NiB2O4 in C2 was studied in r²SCAN+U, where its calculated band gap equals 3.41 eV.

Within DFT (r2SCAN), orthorhombic YRhB4 in Pbam, orthorhombic is found to have a volume of 10.2 Å³ per atom.

SmAgSb2 in P4/nmm was studied in DFT-PBEsol, where its energy to lift an f electron into the empty bands, in the Hubbard-I limit equals 6.1 eV.

InSn2Cl5 in P21/c was studied in HSEsol, where its calculated least direct gap equals 3.28 eV, its calculated band gap with spin-orbit coupling equals 3.24 eV, its density equals 3.98 g/cm³ and its energy above competing phases equals 30 meV/atom.

orthorhombic FeSeBr in Pmn21, orthorhombic (kelvin: 600) was studied in PBEsol+DMFT on the frontier bands at 600 K, paramagnetic, where its paramagnet's gap by DMFT on the frontier bands equals 2.2 eV, its paramagnet's lasting local moment along one axis by DMFT on the frontier bands equals 4.9 μB and its instantaneous local moment along one axis by DMFT on the frontier bands equals 4.88 μB.

Within DFT (r2SCAN), cubic rhodium triphosphide (RhP3) in Im-3, cubic is found to have a magnetic moment of 0.00 μB per atom.

orthorhombic TlSrI3 in Pnma, orthorhombic was studied in r²SCAN+rVV10, where its density equals 5.59 g/cm³, its energy above competing phases equals 8 meV/atom and its cohesive energy equals 3.19 eV/atom.

Within DFT-PBEsol, cubic Cs3TlF6 in Fm-3m, cubic is found to have a magnetic moment of 0.00 μB per atom.

Within DFT (r2SCAN), tetragonal CeNH in P4/nmm, tetragonal is found to have a formation energy of -1.17 eV per atom.

monoclinic Cs2NaTaS4 in P21/m, monoclinic was studied in DFT (r2SCAN), where its formation energy equals -1.50 eV per atom.

Within r²SCAN+U, monoclinic Co3Si4O12 in C2/m, monoclinic is found to have a formation energy of -2.38 eV per atom.

Within hybrid DFT (HSE06), triclinic (P3N3Br6)(Br2) in P1, triclinic is found to have a calculated band gap of 3.72 eV.

orthorhombic MgZn3Te4 in Pmn21, orthorhombic was studied in hybrid DFT (HSE06), where its calculated band gap equals 2.50 eV. When MgZn3Te4 (alloy, F-43m) is measured, the band gap is 2.4 eV (UV-vis-NIR transmittance).

monoclinic palladium sulfate (PdSO4) in C2/c, monoclinic was studied in DFT (r2SCAN), where its shear modulus equals 12 GPa and its Young's modulus equals 32 GPa.

Within DFT-PBE, tetragonal sodium permanganate (NaMnO4) in I41/a, tetragonal is found to have a density of 2.80 g/cm³, an energy above competing phases of 29 meV/atom and a cohesive energy of 4.38 eV/atom.

tetragonal Mn5H2F8 in I41md, tetragonal was studied in r²SCAN+U, where its formation energy equals -2.33 eV per atom.